{"compound": "VHfO4", "space_group": "R-3m, #166", "method": "PET-OMat-S (machine-learned potential)", "modulus of rigidity (Hill average) [GPa]": 111.2, "Young's modulus (Voigt–Reuss–Hill average) [GPa]": 290.4, "C11 [GPa]": 397.6, "C12 [GPa]": 157.1, "C13 [GPa]": 203.3, "C33 [GPa]": 330.3}
{"compound": "ZrWSb2O2", "space_group": "Cm", "method": "DFT-r2SCAN", "remark": "doubtful: it includes the strain energy of another functional's geometry", "heat of formation [eV/atom]": -1.09}
{"compound": "Ga4TeSe3", "space_group": "P3m1, #156", "system": "P = 1 GPa", "method": "PBE+D3(BJ)", "atomic volume [Å³/atom]": 25.1}
{"compound": "L12 Ir3Ta", "method": "DFT (LDA)", "remark": "without LO-TO splitting", "highest-frequency Γ mode without LO–TO splitting [cm⁻¹]": 187}
{"compound": "In8TeSSe6", "space_group": "P3m1, #156", "method": "r2SCAN+rVV10", "heat of formation [eV/atom]": -0.63}
{"compound": "MoWN2", "space_group": "Pmm2, #25", "method": "DFT (LDA)", "remark": "doubtful: it includes the strain energy of another functional's geometry", "heat of formation [eV/atom]": -0.65}
{"compound": "PbSi4C7", "space_group": "P-6, #174", "system": "uniaxial [1-100] strain of +0.75%", "method": "PBE+D3(BJ)", "mean transverse strain ε_trans [%]": -0.167}
{"compound": "Nb3Zn", "space_group": "Pmm2", "method": "DFT-PBEsol", "N(E) within ~0.2 eV of EF [states/eV per atom]": 0.949}
{"compound": "TiZrI8", "space_group": "C2, #5", "method": "MACE-MPA-0+D3(BJ) (machine-learned potential)", "heat of formation [eV/atom]": -1.19}
{"compound": "sodium metaphosphate (NaPO3)", "space_group": "R-3c, #167", "method": "MACE-MPA-0+D3(BJ) (machine-learned potential)", "incompressibility [GPa]": 242}
{"compound": "aluminium nitride (AlN)", "space_group": "F-43m, #216", "experimental value": "AlN (P63mc): Poisson's ratio = 0.24 (ceramic), longitudinal speed of sound = 10.45 km/s (ceramic, sintered, 1-2% porosity, typical value), transverse speed of sound = 6.27 km/s (ceramic, density 3.23 g/cm3); AlN (hexagonal, P63mc): Vickers hardness = 1200 kgf/mm²; AlN (wurtzite, P63mc): Debye temperature = 1150 K", "method": "DFT-PBEsol", "Poisson's ratio (Voigt–Reuss–Hill average)": 0.254, "empirically estimated Vickers hardness [GPa]": 17.71, "polycrystalline P-wave velocity [km/s]": 10.49, "transverse sound velocity vt of the polycrystalline aggregate [km/s]": 6.029, "ΘD (elastic) [K]": 909.0}
{"compound": "ZnMgO2", "space_group": "Cmmm, #65", "system": "-0.8% biaxial strain parallel to (001)", "method": "DFT-r2SCAN", "remark": "without LO-TO splitting", "highest-frequency Γ mode without LO–TO splitting [cm⁻¹]": 604}
{"compound": "NiIr2PtSi4", "space_group": "Pm, #6", "method": "PET-OMat-S (machine-learned potential)", "remark": "without LO-TO splitting", "highest-frequency Γ mode without LO–TO splitting [cm⁻¹]": 442}
{"compound": "AgLaO2", "space_group": "R-3m, #166", "system": "P = 2.5 GPa", "method": "r2SCAN+D3(BJ)", "atomic volume [Å³/atom]": 18.7}
{"compound": "SiGeO4", "space_group": "Pnc2, #30", "method": "DFT-PBE", "lowest zone-center optical phonon frequency (negative if imaginary) [cm⁻¹]": 225.4, "mean high-frequency relative permittivity": 4.033, "orientationally averaged refractive index in the long-wavelength limit": 2.008}
{"compound": "beta-dilithium sulfate", "system": "uniaxial [010] strain of -1.5%", "method": "DFT-r2SCAN", "remark": "doubtful", "hole eff. mass (directional harmonic avg.) [m0]": 6.092}
{"compound": "CoRu5", "space_group": "P-3m1, #164", "system": "+1.5% biaxial strain parallel to (0001)", "method": "MACE-MPA-0 (machine-learned potential)", "atomic volume [Å³/atom]": 13.7}
{"compound": "elemental sulfur (S)", "space_group": "Pm-3m, #221", "experimental value": "S (Fddd): volume = 25.52 Å³/atom (diffraction)", "method": "MACE-MPA-0 (machine-learned potential)", "atomic volume [Å³/atom]": 17.3}
{"compound": "Sn2CdTe3", "space_group": "P-3m1", "system": "on the lattice of Sn2GeTe3", "method": "DFT-PBE", "mean nearest-neighbor separation [Å]": 3.111, "average distance from the Cd site to its 6 nearest neighbors [Å]": 3.061}
{"compound": "B6N5P", "space_group": "Cm, #8", "system": "-1% biaxial strain parallel to (010)", "method": "r2SCAN+D3(BJ)-ATM", "me* [m0]": 0.43}
{"compound": "MoCoSi4", "space_group": "Cmme, #67", "method": "MACE-MPA-0 (machine-learned potential)", "atomic volume [Å³/atom]": 12.7}
{"compound": "Cu5Ag2Co", "space_group": "P3m1, #156", "system": "uniaxial [1-100] strain of -2.25%", "method": "DFT (LDA)", "N(E) within ~0.2 eV of EF [states/eV per atom]": 0.542, "DOS spin polarization near EF [%]": -41.57, "maximum local spin moment [μ_B]": 1.752}
{"compound": "SnZrPb2O6", "space_group": "Pmm2, #25", "system": "-1% biaxial strain parallel to (001)", "method": "DFT-PBE", "atomic volume [Å³/atom]": 14.4}
{"compound": "HfAl2SrO6", "space_group": "P4/mmm, #123", "method": "DFT-PBE", "lowest zone-center optical phonon frequency (negative if imaginary) [cm⁻¹]": -217.2, "mean high-frequency relative permittivity": 4.892, "orientationally averaged refractive index in the long-wavelength limit": 2.212, "birefringence (ne − no)": -0.179}
{"compound": "ScTaPd6", "space_group": "P4/mmm", "system": "+3% uniaxial strain along [001]", "method": "DFT-PBEsol", "atomic volume [Å³/atom]": 15.3}
{"compound": "Al2Ti5C3", "space_group": "R-3m, #166", "experimental value": "a = 3.064, c = 48.23 Å (powder, X-ray diffraction)", "method": "DFT-PBEsol", "a-axis lattice constant [Å]": 3.046, "cell parameter along the c axis [Å]": 48.22, "ρ_calc [g cm⁻³]": 4.234, "mean nearest-neighbor separation [Å]": 2.243}
{"compound": "L10 FePt", "space_group": "P4/mmm", "experimental value": "formation enthalpy = -45.9 kJ/mol (give or take 0.02)", "method": "DFT-PBEsol", "heat of formation [eV/atom]": -0.21}
{"compound": "TaNbS4", "space_group": "R3m, #160", "system": "P = 1.5 GPa", "method": "PBE+D3(BJ)", "atomic volume [Å³/atom]": 18.1}
{"compound": "CrCuAsCl", "space_group": "R3m, #160", "method": "DFT-PBE", "hole eff. mass (directional harmonic avg.) [m0]": 1.016, "maximum local spin moment [μ_B]": 3.035}
{"compound": "PbMg", "space_group": "Pmma, #51", "method": "EAM (force field)", "remark": "doubtful: it relaxed to a cell whose proportions differ from the given one's by over 8%; without LO-TO splitting", "highest-frequency Γ mode without LO–TO splitting [cm⁻¹]": 188}
{"compound": "GeTiCSn", "space_group": "Pmm2, #25", "method": "DFT-PBEsol", "heat of formation [eV/atom]": 0.37}
{"compound": "Cs2AgSbCl6 double perovskite", "space_group": "Fm-3m", "experimental value": "highest zone-centre phonon = 288 cm⁻¹ (powder, Raman)", "method": "DFT-PBEsol", "remark": "without LO-TO splitting", "highest-frequency Γ mode without LO–TO splitting [cm⁻¹]": 269}